Crystal  Symmetry  System  Functional  Calculated minimum vertical band gap [eV]  expt.
cubic O₄SiZr  No. 216  -  B3LYP  6.672  -
tetragonal HfO₆Sr₂Zr  No. 87  -  PBE0@PBE  6.442  -
tetragonal AlBiO₃  No. 140  at the lattice parameters of InAlO₃  GGA-PBEsol  1.956  -
wurtzite InP  P63mc  -  HSE03  1.107  InP (P63mc): band gap 1.42 eV (nanostructure, 300 K, photoluminescence)
Zn3HgSeTe3  R3m  -  PBEsol0  1.324  -
trigonal CdSSeZn  No. 156  -  GW (G0W0 from LDA)  1.220  Cd0.5Zn0.5S0.5Se0.5 (wurtzite, P63mc): band gap 2.43 eV (film, 300 K, optical transmission)
GaAlN2  P3m1  +1.5% biaxial strain in the (11-20) plane  HSE06@PBE  3.680  -
InGaAlP3  P3m1  +1.5% biaxial strain in the (11-20) plane  LDA  0.915  -
Cu2ZnSnS4  I-4  -1.6% biaxial strain in the (001) plane  GGA-PBE  0.253  -
monoclinic Cl₈Cs₄HgZn  No. 6  -  vdW-DF-cx  3.134  -
Sc3AlN4  Pmmm  -  r2SCAN+rVV10  0.670  -
demicheleite-(Br) (BiBrS)  No. 62  -  r2SCAN+rVV10  2.331  BiBrS (Pnma): smallest direct gap 2.03 eV (film, photothermal deflection spectroscopy)
NaCl-type HRb  -  -  r²SCAN  3.297  optical gap 4.91 eV (at an unstated temperature, by optical transmission)
Ta2O5  Pbam  -  PBE0  5.202  Ta2O5 (Amm2): band gap 4.0 eV (powder, diffuse reflectance)
monoclinic ordered Hf₀.₅Zr₀.₅O₂  No. 11  -1% biaxial strain parallel to (001)  GGA-PBE  4.252  -
hexagonal ordered InSe₀.₅S₀.₅  No. 187  -  HSE  1.350  -
NaCl-type ILi  -  -2% biaxial strain parallel to (001)  HSE06@PBE  5.534  unstrained ILi (NaCl structure, Fm-3m): band gap 6.1 eV
CdI2-type HfS₂  -  +2.4% biaxial strain parallel to (0001)  GW (G0W0 from LDA)  2.876  -
rhombohedral CdMgSTe  No. 160  ε_biax = +1% in the (112̄0) plane, all other strains zero  PBE0@PBE  2.050  -
cubic SrF2  Fm-3m  -1.5% biaxial strain in the (001) plane  GW (G0W0 from PBE)  10.41  -
tetragonal F₇K₃Ti  No. 127  -  GGA-PBEsol  3.326  -
orthorhombic AgSeTl  No. 62  -  r2SCAN+SOC  0.815  -
orthorhombic GeSeSnTe  No. 31  -  rev-vdW-DF2  0.479  -
cubic perovskite CsGeI₃  -  -  TPSS  0.673  CsGeI3 (R3m): band gap 1.6 eV